DFT results

HISS run on Fe2Sb3 (R-3c) finished: computed electronic band gap = 0.00 eV
DFT-r2SCAN run on In4PbGe3Te4 (Pm) finished: computed electronic band gap = 0.00 eV
DFT-HSE06 run on LuSn2 (001) surface (Cmcm), film 10.6 angstroms in thickness finished: computed electronic band gap = 0.00 eV
HISS run on Ca2Cu2Sn (100) surface (C2/c), film 14.1 angstroms in thickness finished: computed electronic band gap = 0.00 eV
MS-B86bl run on OsRuFe2P4 (Pm) finished: computed electronic band gap = 0.00 eV
DFT-HSE06 run on Sr2HfTe4 (Pbam), (010) surface, 13.1 Å film finished: computed electronic band gap = 1.44 eV
DFT-PBEsol run on Be2SnSiP4 (I-4) finished: computed electronic band gap = 0.76 eV
HSE12s run on B19 TiAu martensite finished: computed electronic band gap = 0.00 eV
HSE12s run on Ta5NbMo6 (001) surface (Immm), film 6.8 angstroms in thickness finished: computed electronic band gap = 0.00 eV
MGGAC run on In3Sb2 (10-10) surface (P-3m1), film 12.7 angstroms in thickness finished: computed electronic band gap = 0.00 eV
HISS run on CrCu8 (100) surface (I4/mmm), film 7.6 angstroms in thickness finished: computed electronic band gap = 0.00 eV
DFT-HSE06 run on FeBiO4 (I41md) finished: computed electronic band gap = 0.00 eV
rev-vdW-DF2 run on SrTeSe (Cc) finished: computed electronic band gap = 0.43 eV
DFT-HSE06 run on CaY2Cu6 (10-10) surface (P6/mmm), film 12.5 angstroms in thickness finished: computed electronic band gap = 0.00 eV
DFT-PBEsol run on UFe2CSi (100) surface (Cmcm), film 7.3 angstroms in thickness finished: computed electronic band gap = 0.00 eV
DFT-PBEsol run on CoPTe (100) surface (Pca21), film 11.6 angstroms in thickness finished: computed electronic band gap = 0.00 eV
r²SCAN+rVV10 run on CoPS (Pmn21), (100) surface, 13.4 Å film finished: computed electronic band gap = 0.00 eV; vs expt.: bulk CoPS (pyrite-type derivative, tetragonal): band gap = 0.4 eV (298 K)
DFT-HSE06 run on Cs4HgP2 (R-3m), (11-20) surface, 15.3 Å film finished: computed electronic band gap = 0.92 eV
DFT-HSE06 run on YHfSb (001) surface (P4/nmm), film 8.1 angstroms in thickness finished: computed electronic band gap = 0.00 eV
DFT-HSE06 run on AuCd2GaO4 (Aem2) finished: computed electronic band gap = 0.00 eV
DFT-HSE06 run on HfAu5 (C2/m) finished: computed electronic band gap = 0.00 eV
GW (G0W0@PBEsol) run on AgAlO2 (Pna21) finished: computed electronic band gap = 2.12 eV; vs expt.: band gap = 2.95 eV (orthorhombic β)
DFT-HSE06 run on Mg2Cu4SiGeS6Se2 (Cm) finished: computed electronic band gap = 2.13 eV
DFT-HSE06 run on YbTaO4 (010) surface (P2/c), film 5.3 angstroms in thickness (remark: 4f levels left out) finished: computed electronic band gap = 6.36 eV
HISS run on VAlO3 (P21/m), (100) surface, 9.8 Å film (remark: not the ground state) finished: computed electronic band gap = 3.72 eV
DFT-HSE06 run on Fe4Pt (I4/m) finished: computed electronic band gap = 0.00 eV
DFT (LDA) run on Au2ZnGa2 (P-3m1) finished: computed electronic band gap = 0.00 eV
HSE12s+SOC run on Na3Bi (P-3c1), (0001) surface, 14.4 Å film (remark: doubtful: the gap is so narrow that the bands may be crossed or inverted) finished: computed electronic band gap = 0.04 eV; vs expt.: Na3Bi (P63/mmc): band gap = 0.3 eV (film, 2 layers, 5 K, scanning tunnelling spectroscopy)
HISS run on BaSbAs (010) surface (P21/m), film 4.3 angstroms in thickness finished: computed electronic band gap = 0.00 eV
HSE06+D3(BJ) run on Hf2TiSnS8 (C2/m), sheet, 2 layers finished: computed electronic band gap = 1.41 eV
MS1 run on CsO (110) surface (Cmce), film 15.9 angstroms in thickness finished: computed electronic band gap = 1.19 eV
HISS run on LiBi3O4At2 (Amm2) finished: computed electronic band gap = 2.06 eV